[PBEsol] monoclinic CaOF (C2/m): average volume per atom = 13 Å3/atom
[PET-MAD-S 1.6 (machine-learned potential)] orthorhombic Hf₄InGe (Cmmm): average volume per atom = 21 Å3/atom
[PBEsol] orthorhombic Ba₄ZnAg₂Al (Pmm2), Pmm2 configuration, 0% heteroatomic pairs: average volume per atom = 34 Å3/atom
[r2SCAN+D3(BJ)] rhombohedral In₂Ga₃AsSb₄ (R3m): average volume per atom = 30 Å3/atom
[PBEsol] DyCu2Si2 (I4/mmm), -1% uniaxial strain along [001]: average volume per atom = 15 Å3/atom
[r2SCAN] TiNb2Ru4Al (R-3m), R-3m order with 100% unlike pairs: average volume per atom = 15 Å3/atom
[MACE-MPA-0 (machine-learned potential)] tetragonal Ru₃Mo₃Ni₂ (P4mm): average volume per atom = 14 Å3/atom
[PBEsol] cubic Ta₆IrRh (Pm3̄): average volume per atom = 17 Å3/atom
[PET-OMat-S (machine-learned potential)] orthorhombic Cu₂GeSTe₂ (Imm2): average volume per atom = 24 Å3/atom
[PET-OMat-S (machine-learned potential)] orthorhombic CoFe (Cmme): average volume per atom = 11 Å3/atom [expt.: CoFe (Pm-3m): volume 11.66 Å³/atom (diffraction)]
[PET-MAD-S 1.6 (machine-learned potential)] Hf2TiSiO8 (P2/m): average volume per atom = 11 Å3/atom
[HISS] trigonal NdAlSi₂ (P3̄m1), biaxially strained by +1.6% in the (0001) plane: average volume per atom = 21 Å3/atom
[r2SCAN] monoclinic Ga₂AlPSe₃ (Cm): average volume per atom = 24 Å3/atom
[r2SCAN] orthorhombic W₃CrB₄ (Imm2): average volume per atom = 10 Å3/atom
[PBEsol] Hf2FeSi2 (C2/m): average volume per atom = 15 Å3/atom
[PBEsol] trigonal Hg₂ZnSb₂ (P3m1), biaxially strained by -1% in the (0001) plane: average volume per atom = 25 Å3/atom